Calculated properties

Compound & Space group & Case & experimental value & Method & Remark & VBM depth below vacuum [eV] \\
\hline
CdZn2S3 & Cc, monoclinic & (010) slab, 17.6 Å thick & - & DFT-HSE06 & - & 6.63 \\
K2HgSnSe4 & I-42m, tetragonal & (100) slab, 12.0 Å thick & - & vdW-DF-cx & - & 5.67 \\
Ba5Bi2O2 & C2/m, monoclinic & (110) slab, 10.3 Å thick & - & r²SCAN+D3(BJ)-ATM & - & 3.35 \\
Pb4SnSe2Te3 & Cm & (010) surface, 6.7 Å film & - & DFT-PBEsol & - & 4.45 \\
CaCO3 & P-1, triclinic & (001) slab, 12.5 Å thick & - & DFT (LDA) & - & 6.00 \\
Cd3ZnS3Te & Cm, monoclinic & (010) slab, 10.3 Å thick & - & HISS & - & 6.51 \\
WTe2 & - & 2D form & - & DFT-r2SCAN & - & 4.85 \\
Cs2NiBr5 & I4mm, tetragonal & (100) slab, 11.3 Å thick & - & DFT-r2SCAN & - & 6.25 \\
MgPSe3 & - & Te substituting for Se in a sheet, 1 in 24 & - & DFT-r2SCAN & - & 6.16 \\
Tl5BiTe4 & - & (110) film, about 9 Å thick (on the ordered crystal's own axes), with In for the outermost Tl & - & DFT-PBEsol & - & 4.48 \\
ZrO2 & C2/m, monoclinic & (010) slab, 10.4 Å thick & - & DFT-PBEsol & - & 5.68 \\
AuAlClBr3 & - & I_Br center (site 2 of 3) in a sheet, 1 out of 18 & - & DFT-HSE06 & doubtful & 7.52 \\
MgAg2SiSSe3 & Cm & (010) surface, 16.2 Å film & - & DFT-PBEsol & - & 5.77 \\
Tl4ZrTe4 & C2/m, monoclinic & (110) slab, 4.0 Å thick & - & DFT-PBEsol & - & 4.51 \\
MgZn4Se4Te & Imm2, orthorhombic & (100) slab, 8.2 Å thick & - & DFT-HSE06 & - & 5.98 \\
CaTiF6 & C2/m, monoclinic & (100) slab, 4.1 Å thick & - & DFT-HSE06 & - & 10.55 \\
AsSe2 & - & neutral Se vacancy (next to 1 As) in a sheet, 30-atom cell & - & DFT (LDA) & doubtful & 5.26 \\
InSbS4 & P2/m, monoclinic & 2D form, 1 monolayer & - & DFT-HSE06 & - & 7.00 \\
Ba2AuN & R3m & (11-20) surface, 4.0 Å film & - & DFT-HSE06 & - & 3.24 \\
WSb2S & C2/m & (010) surface, 4.8 Å film & - & DFT-HSE06 & - & 4.57 \\
SrTiO3 & R-3 & (10-11) surface, 17.8 Å film & SrTiO3 (cubic perovskite, Pm-3m): ionisation energy 7.5 eV ((001) face, photoelectron spectroscopy) & DFT-r2SCAN & - & 4.66 \\
MnTa2F12 & P-1, triclinic & 2D form, 1 monolayer & - & HSEsol & - & 9.02 \\
InGa2Te4 & I-42m, tetragonal & (101) slab, 10.9 Å thick & - & DFT-HSE06 & - & 4.99 \\
LaSeF & P6_3/mmc, hexagonal & (11-20) slab, 6.3 Å thick & - & DFT (LDA) & - & 4.85 \\
KSnBr3 & Cmcm, orthorhombic & (100) slab, 8.6 Å thick & - & DFT-r2SCAN & - & 5.11 \\
RaF2 & Fm-3m & (110) surface, 4.5 Å film & - & DFT-r2SCAN & - & 6.91 \\
BaBF5 & Pmn21 & (100) surface, 7.4 Å film & - & DFT-HSE06 & - & 9.54 \\
Sc2Ag2SnS6 & C2/m, monoclinic & (010) slab, 5.6 Å thick & - & DFT-HSE06 & - & 5.54 \\
SiP & - & 2D form & - & DFT-PBEsol & - & 5.96 \\
CsNaCd2Sb2 & P-3m1, trigonal & (11-20) slab, 12.1 Å thick & - & DFT-PBEsol & - & 3.68 \\
GaAlS3 & Pnma, orthorhombic & (010) slab, 7.1 Å thick & - & DFT-HSE06 & - & 7.40 \\
In2B2PAs3 & Cm, monoclinic & (010) slab, 7.5 Å thick & - & DFT-PBEsol & - & 4.36 \\